Q: What does vdW-DF-cx give for La$_{2}$CrFeO$_{6}$ (P4/mmm, No. 123) (remark: not the ground state)?
A: The total magnetic moment per atom is 0.6 μ_B/atom.

Q: What does r2SCAN give for SrPbTi$_{2}$O$_{6}$ (P4/mmm, No. 123) (-1.2% biaxial strain in the (001) plane)?
A: The energy relative to the unstrained structure is 4.141 meV atom⁻¹ and the ⟨σ$_{∥}$⟩ (tension positive) is -4.710 GPa.

Q: What does LDA give for Ta$_{2}$O$_{5}$ (Pmm2, No. 25) (+1.6% biaxial strain in the (001) plane)?
A: The directional harmonic mean hole mass ⟨1/m$_{h}$*⟩⁻¹ is 1.831 m_e and the ⟨σ$_{∥}$⟩ (tension positive) is 6.495 GPa.

Task: estimate the PBE result for luzonite AlGa3As4 (P-43m).
Answer: incompressibility 63 GPa

Task: estimate the RPBE result for MoTiN2 (P4/mmm).
Answer: cell volume per atom 10 A^3/atom

Q: What does PBE give for Nb$_{2}$CGe (R$\bar{3}$m, No. 166)?
A: The ΔE$_{f}$ is -0.5 eV per atom.

Task: estimate the PBEsol result for SiO$_{2}$ (Pna2$_{1}$, No. 33) (+1.6% uniaxial strain along [001]).
Answer: distance from O to its farthest first-shell neighbor 1.620 angstrom and ⟨ε$_{⊥}$⟩ -0.086 %

Task: estimate the r2SCAN+rVV10 result for a free-standing 2D crystal of SnZrS$_{4}$.
Answer: effective mass of electrons 0.77 m_e

Task: estimate the PBEsol result for Na$_{3}$AlGeSe (Ima2, No. 46).
Answer: crystal density 2.758 g/cm³, average nearest-neighbor distance 2.746 angstrom, unit-cell parameter a 6.121 angstrom, unit-cell edge length b 13.73 angstrom, lattice parameter c 7.093 angstrom and average distance from the Ge site to its 2 nearest neighbors 2.500 angstrom

Task: estimate the HSE06@PBE result for GaAl$_{2}$N$_{3}$ (Immm, No. 71) (+2% biaxial strain in the (001) plane, other dimensions held).
Answer: calculated minimum direct band gap 3.728 eV
When GaAl2N3 (alloy, P63mc) is measured, the band gap is 4.87 eV (film, optical transmittance and reflectance).

Q: What does PBEsol give for MgZn$_{2}$O$_{3}$ (I$\bar{4}$m2, No. 119)?
A: The unit-cell parameter a is 3.238 angstrom, the lattice parameter c is 13.51 angstrom, the crystal density is 4.762 g/cm³, the average nearest-neighbor distance is 1.970 angstrom, the minimum distance from Zn to its nearest neighbors is 1.973 angstrom and the distance from Zn to its farthest first-shell neighbor is 1.975 angstrom.

Task: estimate the MACE-MPA-0 (machine-learned potential) result for FeMnSSe (R3m, No. 160).
Answer: ΔE$_{f}$ -0.2 eV per atom

Task: estimate the PBEsol result for Ca$_{3}$Zn$_{4}$As$_{4}$ (Immm, No. 71).
Answer: distance from As to its farthest first-shell neighbor 3.013 angstrom

Q: What does PBE give for Nb$_{2}$CN (P4/nmm, No. 129) (+4.5% uniaxial strain along [001], other dimensions held)?
A: The DOS within ~0.2 eV of E$_{F}$ is 0.489 states/eV per atom, the energy relative to the unstrained structure is 33.33 meV atom⁻¹ and the uniaxial stress (+ tensile, − compressive) is 18.45 GPa.

Task: estimate the PBEsol result for MnTe (P6$_{3}$/mmc, No. 194) (+1% biaxial strain in the (11-20) plane).
Answer: average electron speed at the Fermi level 3.286 10⁵ m/s, largest single-site spin moment (m$_{max}$) 3.788 μ_B, energy relative to the unstrained structure 0.829 meV atom⁻¹ and ⟨σ$_{∥}$⟩ (tension positive) 0.780 GPa
When unstrained MnTe (hexagonal NiAs type, P63/mmc) is measured, the ordered moment is 4.8 μB (for Mn, neutron diffraction).

Q: What does PET-OMAD-S (machine-learned potential) give for Y$_{7}$GaN$_{8}$ (P$\bar{6}$m2, No. 187)?
A: The Hill shear modulus is 45.70 GPa, the VRH-averaged elastic modulus E is 123.0 GPa and the ν (Hill average) is 0.346.

Q: What does RPBE give for TaHfC2 (P-6m2)?
A: The DOS within ~0.2 eV of E$_{F}$ is 0.546 states/eV per atom and the average electron speed at the Fermi level is 4.045 10⁵ m/s.

Task: estimate the r2SCAN+rVV10 result for ScNbS$_{2}$Se$_{2}$ (P3m1, No. 156).
Answer: DOS within ~0.2 eV of E$_{F}$ 0.895 states/eV per atom

Task: estimate the SevenNet-l3i5 (machine-learned potential) result for matlockite (PbFCl) (P4/nmm, No. 129) (-3% biaxial strain in the (001) plane).
Answer: cell volume per atom 21 A^3/atom
As measured, unstrained PbFCl (P4/nmm) has a volume of 20.31 Å³/atom (diffraction).

Task: estimate the HSE03 result for chalcopyrite ZnGeAs$_{2}$ (+1.5% biaxial strain in the (001) plane).
Answer: calculated minimum direct band gap 0.696 eV
As measured, unstrained ZnGeAs2 (I-42d) has a band gap of 1.15 eV.

Task: estimate the PET-OMat-S (machine-learned potential) result for LuInGa$_{2}$O$_{6}$ (P$\bar{3}$m1, No. 164) (-3% biaxial strain in the (0001) plane, other dimensions held) (remark: without LO-TO splitting).
Answer: highest phonon wavenumber at q = 0 (without LO–TO splitting) 701 1/cm

Task: estimate the PBEsol result for B2 ScRu (Pm-3m) (at 8 GPa).
Answer: unit-cell parameter a 3.121 angstrom, crystal density 7.978 g/cm³, average nearest-neighbor distance 2.703 angstrom, minimum distance from Ru to its nearest neighbors 2.703 angstrom, distance from Ru to its farthest first-shell neighbor 2.703 angstrom and change in cell volume -4.529 %
In experiments on ScRu (B2, Pm-3m) at ambient pressure, the density is 7.4 g/cm³. In experiments on ScRu (Pm-3m) at ambient pressure, a = 3.203 Å (diffraction).

Q: What does PBEsol give for Co$_{2}$PtGe (Fm$\bar{3}$m, No. 225)?
A: The DOS within ~0.2 eV of E$_{F}$ is 1.223 states/eV per atom, the average electron speed at the Fermi level is 2.458 10⁵ m/s, the spin polarisation near the Fermi level is -60.03 % and the largest single-site spin moment (m$_{max}$) is 1.207 μ_B.

Task: estimate the MACE-MPA-0 (machine-learned potential) result for Fe$_{2}$CoMn (P4/mmm, No. 123).
Answer: c$_{44}$ 111.6 GPa, ν (Hill average) 0.286, polycrystalline P-wave velocity 4.875 km s⁻¹, speed of sound (shear waves, polycrystal) 2.667 km s⁻¹ and θ$_{D}$ from elastic constants 396.0 K